{"compound": "Sc2AlN3", "space_group": "Cmc21", "method": "PET-OMAD-S (machine-learned potential)", "volume [Å³ per atom]": 12}
{"compound": "Mo2IrPt5", "space_group": "Amm2", "system": "+1% (001) biaxial strain", "method": "DFT (PBEsol)", "volume [Å³ per atom]": 15}
{"compound": "ZnAl2SnN4", "space_group": "Pm", "method": "r2SCAN meta-GGA", "volume [Å³ per atom]": 12}
{"compound": "RuCo2IrRh2Al6", "space_group": "Fmm2", "method": "DFT (PBEsol)", "volume [Å³ per atom]": 13}
{"compound": "MgCd3O4", "space_group": "Cmmm", "system": "ordered P2/m structure", "method": "DFT (PBEsol)", "volume [Å³ per atom]": 12}
{"compound": "InAl6P7", "space_group": "R3m", "system": "+1% uniaxial strain along [11-20]", "method": "SevenNet-l3i5 (machine-learned potential)", "volume [Å³ per atom]": 22}
{"compound": "Cs2PbZn2S4", "space_group": "C2/m", "system": "+0.8% (001) biaxial strain", "method": "DFT (PBEsol)", "volume [Å³ per atom]": 27}
{"compound": "WSb2", "space_group": "Pa-3", "method": "LAK", "volume [Å³ per atom]": 26}
{"compound": "WS2", "space_group": "P-6m2", "system": "+0.75% biaxial strain in the (0001) plane", "measured": "unstrained WS2 (R3m): volume = 17.74 Å³/atom (diffraction)", "method": "rev-vdW-DF2", "volume [Å³ per atom]": 19}
{"compound": "Li2Bi2O2SSe", "space_group": "P4mm", "method": "DFT-LDA", "volume [Å³ per atom]": 16}
{"compound": "CrMn8", "space_group": "I4/mmm", "method": "DFT (PBEsol)", "volume [Å³ per atom]": 10}
{"compound": "AlGa3O6", "space_group": "R3", "method": "DFT (PBEsol)", "volume [Å³ per atom]": 9}